Simulation summary

| formula | space group | system | measured | functional | remark | result |
|---|---|---|---|---|---|---|
| Co$_2$ZrSi$_2$ | I4/mmm, #139 | at 5 GPa | - | PET-OMAD-S (machine-learned potential) | - | shear modulus (VRH average) 113.9 GPa; Hill-averaged Young's modulus 288.5 GPa; elastic modulus C$_{11}$ 320.5 GPa; elastic modulus C$_{12}$ 148.4 GPa; elastic modulus C$_{13}$ 140.3 GPa; elastic modulus C$_{33}$ 354.8 GPa |
| rock-salt calcium telluride | Fm$\bar{3}$m, #225 | - | bulk modulus 42 GPa (powder) | PBE | - | B$_0$ 38 GPa |
| boron subphosphide (B$_6$P) | R$\bar{3}$m, #166 | +1.2% biaxial strain in the (0001) plane | unstrained B6P (rhombohedral, R-3m): a = 5.99, c = 11.84 Å; unstrained B6P (boron carbide type, R-3m): density 2.597 g/cm³ (300 K, X-ray) | PBEsol | - | length of lattice vector a 6.041 Å; lattice constant c 11.73 Å; ρ$_{calc}$ 2.575 g/cm^3; average distance from each atom to its closest neighbor 1.773 Å; shortest B–neighbor distance in the first coordination shell 1.740 Å; longest B bond length in the first coordination shell 1.933 Å |
| Mg2Cd | Fm-3m | on the lattice of Mg2Sn | - | LDA | - | electronic DOS in a window of about ±0.2 eV centered on the Fermi energy 0.495 states/eV per atom; mean Fermi velocity ⟨v$_F$⟩ 9.296 10⁵ m/s; directionally averaged bare plasma frequency 7.084 eV; direction-averaged ρλ 10.13 10⁻¹⁶ Ω m² |
| magnesium oxide (MgO) | Fm$\bar{3}$m, #225 | +1.6% uniaxial strain along [001] | unstrained MgO (rocksalt, Fm-3m): highest zone-centre phonon 396 cm⁻¹ (single crystal, 300 K, infrared spectroscopic ellipsometry) | PBEsol | without LO-TO splitting | highest Γ-point phonon frequency 406 cm-1 |
| palladium ditelluride (PdTe$_2$) | P$\bar{3}$m1, #164 | +1.6% biaxial strain in the (0001) plane | unstrained PdTe2 (CdI2 type, P-3m1): resistivity 60 μΩ cm (ceramic, 300 K, electrical resistivity) | r²SCAN | - | electron-phonon resistivity at 300 K 25.3 μΩ cm |
| GaAlP$_2$ | P$\bar{4}$m2, #115 | - | - | PET-OMAD-S (machine-learned potential) | - | volume 20.3 Å³ per atom |
| bcc potassium | - | at 2 GPa | - | PBE | - | electronic DOS in a window of about ±0.2 eV centered on the Fermi energy 0.676 states/eV per atom; mean Fermi velocity ⟨v$_F$⟩ 8.238 10⁵ m/s |